How well do first-principles methods describe NaSb3F10 (P63)?

Density. Calculations give 4.29 g/cm³ with r²SCAN and 4.29 g/cm³ with rev-vdW-DF2. Measurements give 4.23 g/cm³ (measured density).

Band gap. Calculations give 5.50 eV with r²SCAN, 4.89 eV with rev-vdW-DF2, 8.18 eV with G0W0 with spin-orbit coupling and 6.34 eV with HSE. Measurements give 5.0 eV.

Lattice constant a. Calculations give 8.405 Å with GGA-PBE. Experiment gives 8.285 Å (diffraction).